Simulation summary

CaMnIrO6 (space group P-31c) by r²SCAN → magnetic moment 0.00 μB/atom
Fe$_{2}$O$_{2}$Br (space group No. 71) by r2SCAN+rVV10 → magnetic moment 0.00 μB/atom
LuThFe4P4 (space group P4/mmm) by r²SCAN → magnetic moment 0.00 μB/atom
Pt$_{2}$Sn$_{3}$ (space group No. 194) by GGA-PBE → magnetic moment 0.00 μB/atom
Sc$_{3}$ReC$_{4}$ (space group No. 71) by GGA-PBE → magnetic moment 0.00 μB/atom
lead(II) oxide (space group No. 215) by r2SCAN+rVV10 → magnetic moment 0.00 μB/atom
Zr$_{2}$V$_{4}$N$_{3}$ (space group No. 113) by GGA-PBE → magnetic moment 0.00 μB/atom
Ru$_{2}$TiSb (space group No. 139) by r²SCAN → magnetic moment 0.00 μB/atom
CdMn$_{3}$O$_{4}$ (space group No. 186) by r2SCAN+U → magnetic moment 0.00 μB/atom
Bi3IrBr2 (space group Cmcm) by GGA-PBE → magnetic moment 0.00 μB/atom
lutetium borate (space group No. 62) by GGA-PBE → magnetic moment 0.00 μB/atom
Ag$_{3}$Rh$_{4}$O$_{8}$ (space group No. 166) by r²SCAN → magnetic moment 0.00 μB/atom
Gd2NiAu (space group Fm-3m) by GGA-PBE → magnetic moment 0.00 μB/atom
LiMg3MoO5 (space group P2) by r2SCAN+U → magnetic moment 0.00 μB/atom
Ta$_{3}$CoTe (space group No. 129) by r2SCAN+rVV10 (remark: the magnetic order is undecided) → magnetic moment 0.38 μB/atom
NiSeO$_{4}$·H$_{2}$O (space group No. 15) by r2SCAN+U → magnetic moment 0.00 μB/atom
Sr$_{2}$Co$_{3}$O$_{8}$ (space group No. 2) by r2SCAN+U (remark: the magnetic order is undecided) → magnetic moment 0.00 μB/atom
Co$_{2}$SnO$_{5}$(OH) (space group No. 8) by GGA-PBE → magnetic moment 0.10 μB/atom
Y$_{7}$ScO$_{12}$ (space group No. 148) by r²SCAN → magnetic moment 0.00 μB/atom
LiMoF$_{4}$ (space group No. 13) by HSE → magnetic moment 0.00 μB/atom
CaHfO3 (space group Cmcm) by r2SCANh → magnetic moment 0.00 μB/atom
NaYVO$_{4}$ (space group No. 113) by HSE → magnetic moment 0.00 μB/atom
calcium chloride (space group No. 60) by r2SCAN+rVV10 → magnetic moment 0.00 μB/atom
ScCr$_{2}$VS$_{6}$ (space group No. 148) by r2SCAN+rVV10 → magnetic moment 0.80 μB/atom
Lu$_{2}$NiAs$_{2}$ (space group No. 194) by r²SCAN → magnetic moment 0.00 μB/atom
BaSO4 (space group Pnma) by r²SCAN → magnetic moment 0.00 μB/atom
barium zinc fluoride (space group No. 36) by r2SCAN+rVV10 → magnetic moment 0.00 μB/atom
BaFeO3 (space group C2/m) by r2SCAN+U → magnetic moment 0.00 μB/atom [expt.: BaFeO3 (cubic perovskite, Pm-3m): saturation moment per atom 0.7 μB (powder, in a saturating field, magnetisation)]
NiTcF$_{6}$ (space group No. 201) by r2SCAN+U → magnetic moment 0.12 μB/atom
GdWNiB$_{6}$ (space group No. 44) by r²SCAN → magnetic moment 0.00 μB/atom
KCuSe$_{2}$ (space group No. 47) by r²SCAN → magnetic moment 0.00 μB/atom
NiTa$_{2}$Se$_{2}$S$_{3}$ (space group No. 36) by r2SCAN+rVV10 → magnetic moment 0.00 μB/atom